Calculated properties

According to GGA-PBE, Hf2TaC2N (P-3m1) has a volume per atom of 11.9 Å3/atom.
According to r²SCAN, Sc2AlC2 (I4/mmm) has a volume per atom of 13.8 Å3/atom.
At the r²SCAN level, HfMoTi2N4 (I-4m2) shows a volume per atom of 10.2 Å3/atom.
As measured, Sn (Fd-3m) at ambient pressure has a volume of 34.19 Å³/atom (diffraction). At the GGA-PBEsol level, α-elemental tin (under 6 GPa) shows a volume per atom of 31.3 Å3/atom.
In experiments on Na (P63/mmc), the volume is 37.81 Å³/atom (5 K, diffraction). At the PBE+D4 level, hcp elemental sodium shows a volume per atom of 37.3 Å3/atom.
At the LAK level, B2 MoW (Pm-3m) shows a volume per atom of 16.4 Å3/atom.
As measured, unstrained NaRhO2 (R-3m) has a volume of 10.75 Å³/atom (diffraction). According to GGA-PBEsol, O3-NaRhO2 (R-3m) (+2% biaxial strain in the (11-20) plane) has a volume per atom of 11.1 Å3/atom.
Experiment gives ZnSe (F-43m) a volume of 22.55 Å³/atom (diffraction). According to GGA-PBEsol, NaCl-type zinc monoselenide has a volume per atom of 18.3 Å3/atom.
According to GGA-PBE, Ru2RhAl3 (P-3m1) has a volume per atom of 13.5 Å3/atom.
At the PET-MAD-S 1.6 (machine-learned potential) level, D022 TiAl3 (I4/mmm) shows a volume per atom of 15.6 Å3/atom.
Experimentally, unstrained Pd (Fm-3m) has a volume of 14.75 Å³/atom (diffraction). According to MEAM (force field), palladium (Fm-3m) (uniaxially strained by +2.4% along [001]) has a volume per atom of 14.8 Å3/atom.
In experiments on Ag (Fm-3m), the volume is 16.87 Å³/atom (diffraction). At the SCAN level, face-centered cubic metallic silver shows a volume per atom of 17.0 Å3/atom.